First-principles data

Calculations on AlGa2N3 in P-6m2, #187 with PBE+D3(BJ) yield a volume of 15.2 Å³ per atom.

Calculations on RbYAl8 in C2/m (+1.5% biaxial strain in the (010) plane) with rev-vdW-DF2 yield a density of states within about 0.2 eV of the Fermi level of 0.281 states/eV per atom.

With PBEsol, we obtain for TaCrN2 in P3m1, #156 (spins alternating (10-11) planes) a density of 9.664 g/cm³ and a mean distance to the nearest neighbour of 1.946 Å.

Calculations on SnMo3Se8 in Imm2 with GFN1-xTB (tight binding) yield a volume of 20.3 Å³ per atom.

Calculations on an atomically thin sheet of Ge2SSe (+0.5% biaxial strain in its plane) with PBE (remark: doubtful: it relaxed to a cell whose proportions differ from the given one's by over 8%; without LO-TO splitting) yield a highest zone-center phonon frequency of 299 cm⁻¹.

With PBEsol, we obtain for Ag2CO3 in C2/m, #12 (on the lattice of Na2CO3) a lowest optical phonon at the zone centre (negative if imaginary) of -193.9 cm⁻¹.

With r2SCAN, we obtain for InPO4 in P3121, #152 (remark: doubtful) a hole mass (harmonic mean over directions) of 6.250 m_e.

Calculations on NiAgCu2 in R-3m, #166 with MACE-MPA-0 (machine-learned potential) yield a volume of 13.4 Å³ per atom.

With HSE06@PBE, we obtain for GaAlSb2 in P3m1, #156 a calculated smallest direct gap of 0.835 eV.

Calculations on GaPt7 in Fm-3m with WC yield a density of states within about 0.2 eV of the Fermi level of 1.136 states/eV per atom.

Calculations on PbSi5C6 in P3m1, #156 (-0.8% biaxial strain in the (10-10) plane) with PBEsol yield a lattice constant c of 15.63 Å, a density of 5.134 g/cm³, a mean distance to the nearest neighbour of 1.891 Å, a shortest distance from C to its first shell of neighbours of 1.819 Å, a longest distance from C to its first shell of neighbours of 1.933 Å and a strain normal to the (10-10) plane of 0.322 %.

With PBEsol, we obtain for Cs2SnI6 in Fm-3m, #225 (+2% uniaxial strain along [001], other dimensions held) an energy relative to the unstrained cell of 0.671 meV/atom and a uniaxial stress, positive in tension of 0.268 GPa.

Calculations on NiSi in P63/mmc, #194 with PBE yield a density of states within about 0.2 eV of the Fermi level of 0.447 states/eV per atom, a mean Fermi velocity of 7.138 10⁵ m/s and an energy relative to the Pnma structure of 97.36 meV/atom.

In experiments on unstrained CeMg (Pm-3m), the volume is 29.61 Å³/atom (diffraction). With PBEsol, we obtain for CeMg in Pm-3m, #221 (+1.6% uniaxial strain along [001]) a volume of 26.6 Å³ per atom.

With HSE06, we obtain for PbSbAsO6 in P312, #149 (-1.2% biaxial strain in the (0001) plane) a calculated smallest direct gap of 3.851 eV.

With PBEsol, we obtain for ScIn2Al2N5 in C2/m, #12 a calculated band gap of 1.74 eV.

Calculations on GaSbAs2 in P-4m2 with r2SCAN yield a density of states within about 0.2 eV of the Fermi level of 0.437 states/eV per atom and a mean Fermi velocity of 5.618 10⁵ m/s.

Calculations on Sn2Ge3Si7 in Cm (-1.5% uniaxial strain along [001]) with r2SCAN yield a longest distance from Si to its first shell of neighbours of 2.527 Å and a mean transverse strain of 0.243 %.

Calculations on NaRb3H4 in Pmmm, #47 with PBE yield a longest distance from Rb to its first shell of neighbours of 3.094 Å.

When unstrained SiC (33R, R3m) is measured, the band gap is 3.0 eV. Calculations on 33R-SiC (+0.8% uniaxial strain along [0001]) with HSE06 yield a calculated band gap of 2.85 eV.

Calculations on TiNbGe2 in R-3m with r2SCAN yield a density of states within about 0.2 eV of the Fermi level of 0.604 states/eV per atom and a mean Fermi velocity of 3.632 10⁵ m/s.

With GFN1-xTB (tight binding), we obtain for Ga5AlP2As4 in R3, #146 (remark: without LO-TO splitting) a highest zone-center phonon frequency of 362 cm⁻¹.

With PBEsol, we obtain for cubic Laves phase CaPd2 a formation energy of -0.68 eV per atom.

With LDA, we obtain for Pb2ZrHfO6 in R3m, #160 a calculated band gap of 2.84 eV.

Calculations on W2VSi6 in C2/m, #12 with PBE yield a volume of 13.4 Å³ per atom.

With WC, we obtain for Ni5Ga3 in Cmmm, #65 (+2% uniaxial strain along [100]) a density of states within about 0.2 eV of the Fermi level of 0.471 states/eV per atom, an energy relative to the unstrained cell of 0.945 meV/atom and a uniaxial stress, positive in tension of 2.001 GPa.

Calculations on Ge2BiAsTe5 in P3m1 (P3m1 order with 10% unlike pairs) with HSEsol (remark: doubtful: it includes the strain energy of another functional's geometry) yield an energy relative to the P3m1 order with 20% unlike pairs of 17.83 meV/atom.

Experimentally, BaH2 (Pnma) has a volume of 18.54 Å³/atom (diffraction). Calculations on BaH2 in Fm-3m, #225 with PBE+U yield a volume of 21.4 Å³ per atom.

When unstrained ZnO (P63mc) is measured, the highest zone-centre phonon is 551.7 cm⁻¹ (single crystal, 10 K, inelastic neutron scattering). With PBE, we obtain for wurtzite ZnO in P63mc (+2% uniaxial strain along [0001], other dimensions held) (remark: without LO-TO splitting) a highest zone-center phonon frequency of 497 cm⁻¹.

With RPBE, we obtain for BaPtSi3 in I4mm, #107 a density of states within about 0.2 eV of the Fermi level of 0.362 states/eV per atom.

With PET-MAD-S 1.6 (machine-learned potential), we obtain for WS3 in P6/mmm, #191 a volume of 27.1 Å³ per atom.

With SevenNet-l3i5+D3(BJ) (machine-learned potential), we obtain for PbGeBr6 in P312, #149 a bulk modulus of 11 GPa.